Computed values

SnPt$_{6}$Sc [No. 123]
functional: DFT-r2SCAN
average volume per atom: 16 Å³/atom

Ga$_{2}$Pd$_{2}$Sm [No. 139]
functional: phonons alone in r2SCAN, at 300 K
electron mean free path at 300 K: 4.62 nm
r2SCAN electron-phonon resistivity at 300 K, SOC-corrected where applicable: 24.70 micro-ohm cm

MoSi2-type Ti2Pd [I4/mmm]
functional: G0W0@r2SCAN
excited-electron lifetime at 2 eV from one-shot GW: 3.9 fs
G0W0 electron inelastic scattering length at 2 eV: 1.2 nm
G0W0 electron inelastic scattering length at 5 eV: 0.7 nm
hot-hole lifetime at 2 eV (G0W0): 3.2 fs
inelastic scattering length of holes at 2 eV in the G0W0 approximation: 1.5 nm

V$_{2}$Ti$_{3}$Ge$_{3}$ [No. 193]
functional: DFT-r2SCAN
average volume per atom: 15 Å³/atom

TlSe-type thallium indium disulfide(110) slab
functional: DFT-r2SCAN
remark: may be polar
surface energy: 0.7 J/m2

Ti2Nb2C3 [C2/m]
functional: r2SCAN, for the best-conducting or the mean polarisation
remark: above a zero of ε1 at 0.80 eV that is too damped to count
lowest plasmon energy ħω_p (highest-conductivity or averaged polarization): 22.52 eV

Ni2GeO4 [Fd-3m]
functional: r2SCAN+DMFT at 600 K with no U on the anions
optical absorption edge of the insulator at α = 5 μm⁻¹ from dynamical mean-field theory: 3.8 eV
DMFT-calculated solar absorptivity at a film thickness of 200 nm: 2.6 %
optical absorption coefficient α at λ = 633 nm (DMFT): 0.0 per μm
reflectivity at 633 nm (DMFT): 12 %
PM-state gap in the DMFT optical-response calculation: 2.4 eV

TiCrLaCaO$_{6}$ [No. 4]
functional: r2SCAN+U, with HSE06's ε∞
static dielectric constant: 57

FeSc$_{6}$As$_{2}$ [No. 189]
functional: r2SCAN+rVV10
E$_{form}$: -0.8 eV atom⁻¹

ordered Bi$_{2}$Te$_{1.5}$S$_{1.5}$ [No. 160]
functional: HSE06+D3
calculated direct band gap: 0.56 eV
crystallographic density D$_{x}$: 7.72 g cm⁻³
energy relative to competing phases: 15 meV/atom
experiment: Bi2Te1.5S1.5 (alloy, R-3m): band gap 0.2 eV (ARPES at 10-80 K)

InCdSbTe [No. 160]
functional: DFT-r2SCAN
crystallographic density D$_{x}$: 5.61 g cm⁻³
energy relative to competing phases: 18 meV/atom
cohesive energy: 2.46 eV atom⁻¹

ordered Cd$_{0.5}$Zn$_{0.5}$Te$_{0.75}$S$_{0.25}$ [No. 5]
functional: r2SCAN+rVV10
compression modulus: 52 GPa

IrRhB [No. 62]
functional: DFT-r2SCAN
E$_{form}$: -0.3 eV atom⁻¹

barium orthosilicate [No. 62]
functional: DFT-HSE06
calculated direct band gap: 4.55 eV

ordered In$_{0.25}$Al$_{0.75}$Te [No. 186]
functional: HSEsol
remark: without LO-TO splitting
top zone-centre optical mode: 439 cm⁻¹

Ca$_{6}$MnAlB$_{6}$O$_{18}$ [No. 2]
functional: r2SCAN+U
crystallographic density D$_{x}$: 3.35 g cm⁻³
energy relative to competing phases: 39 meV/atom

ScLi$_{5}$O$_{4}$ [No. 61]
functional: DFT-r2SCAN
total magnetic moment per atom: 0.0 μ_B/atom

rock-salt ZrSe [Fm-3m]
functional: DFT-r2SCAN
average volume per atom: 20 Å³/atom

ordered Mg$_{0.2}$Zn$_{0.8}$Te [No. 82], temperature: 300, mass of: Mg, mass: 65.4
functional: Boltzmann equation in r2SCAN+rVV10, with Mg's mass set to 65.4
orientation-averaged phonon thermal conductivity at 300 K from the Boltzmann transport equation using r²SCAN and a modified mass for one element: 13.35 W/(m K)
lattice thermal conductivity along the most conductive direction at 300 K (BTE, r2SCAN, atomic mass of one element changed): 13.42 W/(m K)
smallest principal component of the lattice thermal conductivity tensor at 300 K from the Boltzmann transport equation with r²SCAN and a modified mass for one element: 13.20 W/(m K)
lattice thermal conductivity anisotropy κ$_{max}$/κ$_{min}$ at 300 K with one element's mass changed (BTE, r2SCAN): 1.02
direction-averaged κ$_{L}$ at 300 K without isotope scattering (r2SCAN phonon BTE, modified atomic mass for one element): 13.72 W/(m K)
mean relative phonon linewidth at 300 K (BTE, r2SCAN, one element's mass changed): 1.08 %

InBi$_{3}$O$_{6}$ [No. 148]
functional: DFT-r2SCAN
compression modulus: 69 GPa

Ga$_{2}$CoHf [No. 107]
functional: DFT-r2SCAN
compression modulus: 155 GPa

AlB2-type magnesium diboride [No. 191]
functional: DFT-r2SCAN
E$_{form}$: -0.2 eV atom⁻¹
experiment: formation enthalpy -13.3 kcal/mol (298 K)

CaAg2Al3 [P6/mmm]
functional: DFT-r2SCAN
E$_{form}$: -0.3 eV atom⁻¹

beta-Zn$_{2}$BaAs$_{2}$
functional: r2SCAN+rVV10
shear modulus μ: 30 GPa
tensile modulus: 76 GPa

KSnO2 [P-1]
functional: DD-RSH-CAM with spin-orbit coupling
offset of the lowest direct gap above the band gap calculated with DD-RSH-CAM: 0.10 eV

CuCd2GaSe2S2 [Cm]
functional: r2SCAN+rVV10
crystallographic density D$_{x}$: 5.23 g cm⁻³
energy relative to competing phases: 124 meV/atom
cohesive energy: 3.27 eV atom⁻¹

chalcopyrite cadmium tin phosphide [No. 122]
functional: Boltzmann equation in r2SCAN
wave-like tunneling fraction of the lattice thermal conductivity at 300 K from the Boltzmann transport equation with r2SCAN: 1.00 %
κ$_{ph}$ anisotropy ratio (max/min, 300 K, r2SCAN-BTE): 1.04
smallest eigenvalue of the κ$_{L}$ tensor at 300 K (r2SCAN-BTE): 17.00 W/(m K)
r2SCAN BTE mode-averaged phonon linewidth normalized by frequency at 300 K: 0.50 %
κ$_{l}$,avg (300 K, phonon BTE, r2SCAN): 17.21 W/(m K)
r2SCAN orientationally averaged lattice thermal conductivity κ$_{lat}$ for 20 nm grains at 300 K: 2.51 W/(m K)
experiment: thermal conductivity 14 W/(m K) (chalcopyrite, 300 K)

Nb$_{5}$Ge$_{4}$(101) slab [No. 62]
functional: DFT-PBEsol
WF: 4.3 eV

In$_{2}$AgSbTe$_{2}$ [No. 119]
functional: DFT-HSE06
calculated VBM–CBM gap: 0.5 eV

BiSbSeBr [No. 166]
functional: DFT-r2SCAN
crystallographic density D$_{x}$: 5.99 g cm⁻³
energy relative to competing phases: 9 meV/atom
cohesive energy: 2.64 eV atom⁻¹

Hf$_{3}$Ca$_{2}$O$_{8}$ [No. 12]
functional: r2SCAN0
calculated direct band gap: 7.14 eV
crystallographic density D$_{x}$: 6.80 g cm⁻³
energy relative to competing phases: 66 meV/atom

Ac2PtSe [R-3m]
functional: the Boltzmann equation for a metal (on r2SCAN's electron-phonon coupling, with PBEsol's spin-orbit correction)
electron λ$_{mfp}$ (300 K, r2SCAN, any SOC correction applied): 12.6 nm
intrinsic (phonon-limited) resistivity ρ at 300 K: 53.74 micro-ohm cm
r2SCAN square-wire resistivity ρ (w = 8 nm, T = 300 K, any SOC correction included): 87.8 micro-ohm cm
r2SCAN Drude scattering time τ of electrons at 300 K, including any SOC correction: 29.8 fs
maximum-to-minimum directional resistivity ratio from r2SCAN with any spin-orbit coupling correction: 4.14
r2SCAN electron-phonon resistivity at 300 K in the lowest-resistivity direction, including any SOC correction: 40.15 micro-ohm cm